First-principles data

- TiSiO4 [Imm2]: DFT-r2SCAN (remark: doubtful) harmonic mean of the directional hole effective masses 1.752 m₀
- antifluorite magnesium stannide [No. 225]: PET-OMat-S (machine-learned potential) compression modulus 38 GPa [measured: bulk modulus 41.3 GPa (Voigt average from measured stiffnesses)]
- VNbN$_{2}$ [No. 164]: DFT (LDA) (remark: doubtful: it includes the strain energy of another functional's geometry) ΔE$_{f}$ -1.4 eV per atom
- Li$_{2}$Ag [No. 191], on the lattice of Li2Pd: DFT-PBE (remark: without LO-TO splitting) highest-frequency Γ mode without LO–TO splitting 471 cm-1
- TiTaN$_{2}$ [No. 156]: DFT-r2SCAN density of electronic states g(E) within roughly 0.2 eV on either side of the Fermi level 0.685 states/eV per atom, average electron speed at the Fermi level 2.803 10⁵ m/s
- Mo$_{3}$TiS$_{8}$ [No. 187]: rev-vdW-DF2 ΔE$_{f}$ -1.1 eV per atom
- Sr$_{2}$CaTi$_{2}$O$_{7}$ [No. 107], +2.25% biaxial strain in the (100) plane: DFT-PBE m$_{e}$* 0.63 m₀
- AgCdInSb$_{2}$ [No. 36]: PET-MAD-S 1.6 (machine-learned potential) (remark: doubtful: it relaxed to a cell whose proportions differ from the given one's by over 8%; without LO-TO splitting) highest-frequency Γ mode without LO–TO splitting 169 cm-1
- TlSe-type In$_{0.5}$Ga$_{0.5}$Se, -4.5% biaxial strain in the (100) plane, other dimensions held: DFT-r2SCAN calculated band gap 0.0 eV
- Bi$_{4}$Sb$_{2}$Te$_{5}$Se [No. 156]: PBE+D3(BJ) ΔE$_{f}$ -0.2 eV per atom
- In5BN4P2 [P3m1]: DFT-PBEsol average volume per atom 16 Å³/atom
- pyrite-type silicon dioxide [No. 205], at 8 GPa: DFT-PBE average volume per atom 7 Å³/atom [measured: SiO2 (P3221) at ambient pressure: volume 12.58 Å³/atom (298 K, diffraction)]
- NaLiClBr [R3m], -2.25% uniaxial strain along [0001]: DFT-PBE lowest zone-center optical phonon frequency (negative if imaginary) 83.14 cm-1, mean electronic dielectric constant ε$_{∞}$ 2.912, static refractive index n(0) averaged over directions 1.706, birefringence Δn (n$_{e}$ − n$_{o}$) -0.015
- orthorhombic platinum monogermanide, +4.5% shear strain between [001] and [010]: DFT (LDA) density of electronic states g(E) within roughly 0.2 eV on either side of the Fermi level 0.260 states/eV per atom, strain energy per atom 7.910 meV/atom, stress in shear 3.503 GPa
- ordered Hf$_{0.75}$Zr$_{0.25}$O$_{2}$ [No. 121], -1% biaxial strain in the (001) plane: DFT-PBE m$_{e}$* 0.92 m₀
- rhombohedral perovskite potassium niobium oxide, -2.4% uniaxial strain along [11-20]: DFT-PBE lowest zone-center optical phonon frequency (negative if imaginary) 141.9 cm-1